We ran PBEsol on HSE06 bands with spin–orbit coupling on KBSiS<sub>4</sub> in No. 82 and found that its electron mobility at 300 K (mean over directions) is 11.68 cm²/(V s), its electron mobility at 300 K (in the basal plane) is 11.20 cm²/(V s) and its electron mobility at 300 K (along c) is 12.64 cm²/(V s).

We ran PBEsol on HSE06 bands with spin–orbit coupling on AlBN<sub>2</sub> in No. 31 and found that its electron mobility at 300 K (mean over directions) is 173.6 cm²/(V s) and its hole mobility at 300 K (mean over directions) is 54.86 cm²/(V s).

We ran PBEsol on HSE06 bands with spin–orbit coupling on Ga<sub>2</sub>AlN<sub>3</sub> in No. 156 (+3% [0001] uniaxial strain) and found that its electron mobility at 300 K (mean over directions) is 1428 cm²/(V s), its electron mobility at 300 K (along the stress) is 1536 cm²/(V s), its electron mobility at 300 K (across the stress, on average) is 1373 cm²/(V s), its hole mobility at 300 K (mean over directions) is 60.39 cm²/(V s), its hole mobility at 300 K (along the stress) is 12.09 cm²/(V s) and its hole mobility at 300 K (across the stress, on average) is 84.54 cm²/(V s).

When Ba2SrAs2 in P-3m1 is calculated with PBEsol on HSE06 bands with spin–orbit coupling, the electron mobility at 300 K (mean over directions) is 61.93 cm²/(V s), the electron mobility at 300 K (in the basal plane) is 66.86 cm²/(V s), the electron mobility at 300 K (along c) is 52.05 cm²/(V s), the hole mobility at 300 K (mean over directions) is 32.98 cm²/(V s), the hole mobility at 300 K (in the basal plane) is 13.86 cm²/(V s) and the hole mobility at 300 K (along c) is 71.22 cm²/(V s).

We ran PBEsol on HSE06 bands with spin–orbit coupling on SnSi<sub>5</sub> in No. 119 (-1.5% [001] uniaxial strain) (remark: doubtful) and found that its electron mobility at 300 K (mean over directions) is 864.4 cm²/(V s), its electron mobility at 300 K (along the stress) is 97.52 cm²/(V s), its electron mobility at 300 K (across the stress, on average) is 1248 cm²/(V s), its hole mobility at 300 K (mean over directions) is 2811 cm²/(V s) and its hole mobility at 300 K (along the stress) is 2556 cm²/(V s).

When BeZnO<sub>2</sub> in No. 122 ((100)-plane biaxial strain: +1%) is calculated with PBEsol on HSE06 bands with spin–orbit coupling, the electron mobility at 300 K (mean over directions) is 183.2 cm²/(V s), the electron mobility at 300 K (in the strained plane, on average) is 178.1 cm²/(V s) and the electron mobility at 300 K (normal to the strained plane) is 193.2 cm²/(V s).

When ordered CaS<sub>0.5</sub>Se<sub>0.5</sub> in No. 115 is calculated with PBEsol on HSE06 bands with spin–orbit coupling, the electron mobility at 300 K (mean over directions) is 70.33 cm²/(V s), the electron mobility at 300 K (in the basal plane) is 68.34 cm²/(V s) and the electron mobility at 300 K (along c) is 74.29 cm²/(V s).

When wurtzite AlAs in P63mc is calculated with PBEsol on HSE06 bands with spin–orbit coupling, the electron mobility at 300 K (mean over directions) is 228.0 cm²/(V s), the electron mobility at 300 K (in the basal plane) is 193.7 cm²/(V s), the electron mobility at 300 K (along c) is 296.6 cm²/(V s), the hole mobility at 300 K (mean over directions) is 244.2 cm²/(V s), the hole mobility at 300 K (in the basal plane) is 300.7 cm²/(V s) and the hole mobility at 300 K (along c) is 131.1 cm²/(V s). In the lab, AlAs (F-43m) shows a hole mobility of 105 cm²/(V s) (300 K). In the lab, AlAs (cubic, F-43m) shows an electron mobility of 180 cm²/(V s) (300 K). In the lab, AlAs (phase not stated) shows an electron mobility of 294 cm²/(V s) (300 K, drift mobility, purest material). In the lab, AlAs (zincblende, F-43m) shows a hole mobility of 105 cm²/(V s).

We ran PBEsol on HSE06 bands with spin–orbit coupling on TiIrZnAl in No. 216 (-2% [111] uniaxial strain) and found that its electron mobility at 300 K (mean over directions) is 33.13 cm²/(V s), its electron mobility at 300 K (along the stress) is 33.04 cm²/(V s), its electron mobility at 300 K (across the stress, on average) is 33.17 cm²/(V s), its hole mobility at 300 K (mean over directions) is 100.4 cm²/(V s), its hole mobility at 300 K (along the stress) is 106.1 cm²/(V s) and its hole mobility at 300 K (across the stress, on average) is 97.49 cm²/(V s).

We ran PBEsol on HSE06 bands with spin–orbit coupling on wurtzite ZnTe in P63mc (+2.4% shear strain between [11-20] and [0001]) and found that its electron mobility at 300 K (mean over directions) is 1257 cm²/(V s) and its hole mobility at 300 K (mean over directions) is 168.3 cm²/(V s). In the lab, ZnTe (F-43m) shows a hole mobility of 0.01 m²/(V s) (300 K, p-type). In the lab, unstrained ZnTe (F-43m) shows an electron mobility of 340 cm²/(V s) (298 K).

We ran PBEsol on HSE06 bands with spin–orbit coupling on GaN in P42/mnm and found that its electron mobility at 300 K (mean over directions) is 1546 cm²/(V s), its electron mobility at 300 K (in the basal plane) is 1495 cm²/(V s), its electron mobility at 300 K (along c) is 1648 cm²/(V s), its hole mobility at 300 K (mean over directions) is 64.78 cm²/(V s), its hole mobility at 300 K (in the basal plane) is 73.78 cm²/(V s) and its hole mobility at 300 K (along c) is 46.78 cm²/(V s). Experimentally, GaN (2H, P63mc) has an electron mobility of 900 cm²/(V s). Experimentally, GaN (P63mc) has an electron mobility of 1300 cm²/(V s) (bulk). Experimentally, GaN (hexagonal, P63mc) has a hole mobility of 10 cm²/(V s) (300 K). Experimentally, GaN (wurtzite, P63mc) has an electron mobility of 1200 cm²/(V s), a hole mobility of 30 cm²/(V s) (highest value) and a hole mobility of 30 cm²/(V s) (300 K).

We ran PBEsol on HSE06 bands with spin–orbit coupling on Li3As in Pm-3n and found that its electron mobility at 300 K (mean over directions) is 134.2 cm²/(V s) and its hole mobility at 300 K (mean over directions) is 109.9 cm²/(V s).